DFT results

## Ag4 Au4 Pb1 in I4/mmm
DFT (r2SCAN) results
density: 14.16 g/cm³
mean distance to the nearest neighbour: 2.875 Å
lattice constant a: 9.025 Å
lattice constant c: 4.108 Å
mean distance from the Pb site to its 12 nearest neighbours: 3.039 Å

## Bi1 In3 Pd2 in Fmm2
DFT (r2SCAN) results
volume: 21.3 Å³/atom

## Ni1 O4 V1 in C2/m
hybrid DFT (HSE06) results
remark: doubtful
calculated band gap: 0.96 eV

## C$_{18}$H$_{16}$S$_2$ in P2$_1$/c, at 3 GPa
optB88-vdW results
remark: doubtful
hole mass (harmonic mean over directions): 2.892 m_e

## Bi2GeO5 in Cmc21, -3% biaxial strain in the (001) plane
DFT (r2SCAN) results
lattice constant a: 15.26 Å
lattice constant b: 5.356 Å
lattice constant c: 5.497 Å
density: 8.436 g/cm³
mean distance to the nearest neighbour: 1.959 Å
shortest distance from Ge to its first shell of neighbours: 1.719 Å
experimental value: Bi2GeO5 (Cmc21): a = 15.667, b = 5.493, c = 5.376 Å (diffraction, on the paper's own axes)

## Ge2 Ni2 Pd1 W1 in P4mm
MACE-MPA-0 (machine-learned potential) results
remark: without LO-TO splitting
highest zone-center phonon: 271 cm-1

## ZrMg2Ga in I4/mmm
PET-OMat-S (machine-learned potential) results
remark: without LO-TO splitting
highest zone-center phonon: 298 cm-1

## C4H5F3O3 in P-1, at 6 GPa
TPSSh results
calculated band gap: 6.08 eV